First-principles data

- monoclinic NbLaS₄ (P2₁/c, No. 14): r2SCAN+rVV10 computed band gap 1.39 eV
- cubic ReW (Fd-3m, No. 227): r²SCAN bulk modulus 327 GPa
- monoclinic Tm₂S₃ (P2/m, No. 10): r²SCAN density 5.09 g/cm³, energy above competing phases 82 meV/atom; vs measured: Tm2S3 (phase not stated): density 6.27 g/cm³ (pycnometry)
- tetragonal VMgO₂ (P4/mmm, No. 123): r2SCAN+U largest atomic moment 2.18 μB, magnetisation 0.00 T, lead of parallel spins over the best other order -220 meV per magnetic atom
- CuCo3O4 (I-42m): r2SCAN+U net magnetic moment 0.00 μB/atom
- monoclinic Au₂Sn₂B₂O₈ (P2₁, No. 4): r2SCAN+rVV10 computed band gap 0.00 eV
- InC (P-3m1): r2SCAN+rVV10 net magnetic moment 0.00 μB/atom
- monoclinic MoMg₃N₄ (P2/c, No. 13): r²SCAN density 4.59 g/cm³, energy above competing phases 102 meV/atom, cohesive energy 4.64 eV/atom
- hexagonal PtB (P6₃/mmc, No. 194): PBEsol density 15.77 g/cm³, energy above competing phases 239 meV/atom, states at Fermi level 0.49 per eV per atom; vs measured: density 17.25 g/cm³ (hexagonal, theoretical density)
- YCoRu (Imma): r²SCAN volume 16.8 Å³/atom
- SnGeSeS (P21/m): G0W0 with spin-orbit coupling computed band gap 1.45 eV
- TaO2 (Immm): r2SCAN+rVV10 net magnetic moment 0.00 μB/atom
- tetragonal CdBiLaO₂F₄ (I4mm, No. 107): r2SCAN+rVV10 volume 15.5 Å³/atom
- tetragonal MoLaSr (P4/nmm, No. 129): r²SCAN (remark: the magnetic order is undecided) net magnetic moment 0.03 μB/atom
- NaNiO2 (C2/c): r²SCAN (remark: the magnetic order is undecided) largest atomic moment 0.85 μB, magnetisation 0.30 T, lead of parallel spins over the best other order 1 meV per magnetic atom; vs measured: NaNiO2 (monoclinic Jahn-Teller distorted layered structure, C2/m): ordered moment 1 μB (powder, for Ni, neutron diffraction)
- orthorhombic Ho₂S₃O₁₂ (Pbcn, No. 60): r2SCAN+rVV10 (remark: 4f moments left out) net magnetic moment 0.00 μB/atom
- rhombohedral Au₂Mn₂O₅ (R-3m, No. 166): r2SCAN+U formation energy -0.95 eV/atom
- triclinic Nb₂ZrO₅ (P-1, No. 2): r²SCAN density 5.81 g/cm³, energy above competing phases 49 meV/atom, cohesive energy 7.07 eV/atom
- Ge2Si2Te3 (R-3m): optB86b-vdW net magnetic moment 0.00 μB/atom
- monoclinic GaCu₂Ge (P2₁/m, No. 11), non-spin-polarized: r²SCAN density 7.21 g/cm³, cohesive energy 3.67 eV/atom, states at Fermi level 0.211 per eV per atom
- rhombohedral Au₂RbCs (R-3m, No. 166): r²SCAN formation energy -0.29 eV/atom
- orthorhombic VBe₂O₄ (Cmce, No. 64): r2SCAN+U shear modulus 150 GPa, Young's modulus 371 GPa
- monoclinic SnCu₂PS₄F (P2₁, No. 4): r2SCAN+rVV10 density 4.21 g/cm³, energy above competing phases 44 meV/atom, cohesive energy 3.86 eV/atom
- orthorhombic Y₂Sr₃Sb₄ (Pnma, No. 62): r²SCAN net magnetic moment 0.00 μB/atom
- CrB-type PtZr: r²SCAN volume 19.1 Å³/atom; vs measured: PtZr (Pm-3m): volume 18.13 Å³/atom (diffraction)
- trigonal AlN₃O₉ (P-3c1, No. 165): r²SCAN density 1.94 g/cm³, cohesive energy 4.10 eV/atom
- rhombohedral Ba₂MgN₆H₁₂ (R-3, No. 148): HSE06 computed least direct gap 4.13 eV
- tetragonal InZnMgAgTe₄ (I-4, No. 82): HSE06 computed band gap 1.73 eV
- monoclinic InAuMgS₂ (C2/m, No. 12): r2SCAN+rVV10 density 6.66 g/cm³, energy above competing phases 50 meV/atom, cohesive energy 3.82 eV/atom, states at Fermi level 0.09 per eV per atom
- ScI3 (P21/c): r2SCAN+rVV10 formation energy -1.21 eV/atom; vs measured: ScI3 (FeCl3 type, R-3): formation enthalpy -552 kJ/mol (298 K)
- monoclinic MoAlNd₂O₆ (P2₁/c, No. 14): r²SCAN formation energy -3.13 eV/atom
- orthorhombic Cu₂NiZr (Pnma, No. 62): r²SCAN volume 14.1 Å³/atom